| Formula | Symmetry | Case | Method | Result | measured |
|---|---|---|---|---|---|
| KHS (potassium sulfhydrate) | Cmcm, no. 63 | As_{S}, 1 in 8 | LDA | computed width of the largest electronic gap close to E_F 1.882 eV; computed energy separation between the highest filled and lowest empty states 0.000 eV | - |
| Sr2MgPoO6 | C2/m | - | HSE06 | computed width of the largest electronic gap close to E_F 3.103 eV; computed energy separation between the highest filled and lowest empty states 2.695 eV | - |
| Zn3Cd3Se2Te4 | P3m1, no. 156 | Mn_{Zn} (site 2 of 3), 1 in 9 | DD-PBE0 | computed width of the largest electronic gap close to E_F 1.009 eV; computed energy separation between the highest filled and lowest empty states 1.009 eV; total spin magnetic moment of the cell 5 Bohr magnetons; maximum site-projected spin moment 4.495 Bohr magnetons | - |
| monoclinic TaBiBa2O6 | - | Ru_{Bi}, 1 in 4 | r2SCAN | computed width of the largest electronic gap close to E_F 0.466 eV; computed energy separation between the highest filled and lowest empty states 0.466 eV | TaBiBa2O6 (R-3): band gap 3.2 eV (film, 40 nm, optical absorption) |
| TiSi2C3 | P3m1 | neutral Si-on-C antisite (next to 4 Si), 54-atom cell | r2SCAN | computed width of the largest electronic gap close to E_F 0.814 eV; computed energy separation between the highest filled and lowest empty states 0.814 eV | - |
| In2Al3Sb5 | I-4m2 | Ge substituting for Sb (site 2 of 3), 1 in 15 | HSE06 | computed width of the largest electronic gap close to E_F 1.244 eV; computed energy separation between the highest filled and lowest empty states 0.000 eV | - |
| BSi2P | I-42d | - | TPSSh | computed width of the largest electronic gap close to E_F 0.868 eV; computed energy separation between the highest filled and lowest empty states 0.868 eV | - |
| Cd4Mg3S6Se | Cm, no. 8 | neutral v_{Cd} (site 4 of 4), 28-atom cell | HSE06 | computed width of the largest electronic gap close to E_F 1.765 eV; computed energy separation between the highest filled and lowest empty states 0.548 eV; total spin magnetic moment of the cell 2 Bohr magnetons; maximum site-projected spin moment 0.432 Bohr magnetons | - |
| MnTlSbI6 | P312, no. 149 | neutral Li_{i}, 27-atom cell | PBEsol | computed width of the largest electronic gap close to E_F 1.309 eV; computed energy separation between the highest filled and lowest empty states 0.000 eV | - |
| MoK3O3F3 | R3, no. 146 | Cl_{O}, 1 in 12 | HSE06 | computed width of the largest electronic gap close to E_F 2.884 eV; computed energy separation between the highest filled and lowest empty states 2.690 eV; total spin magnetic moment of the cell 1 Bohr magnetons | - |
| ordered ZnS0.5Se0.25Te0.25 | Pm, no. 6 | P_{S} (site 1 of 2), under -2.4% of biaxial strain in the (001) plane ({10-10} on the underlying hexagonal axes), 1 in 8 | HSE06 | computed width of the largest electronic gap close to E_F 1.878 eV; computed energy separation between the highest filled and lowest empty states 0.000 eV | - |
| RbCsTe | P4/nmm, no. 129 | neutral Rb_{Cs}, 24-atom cell | HSE06 | computed width of the largest electronic gap close to E_F 2.587 eV; computed energy separation between the highest filled and lowest empty states 2.587 eV | - |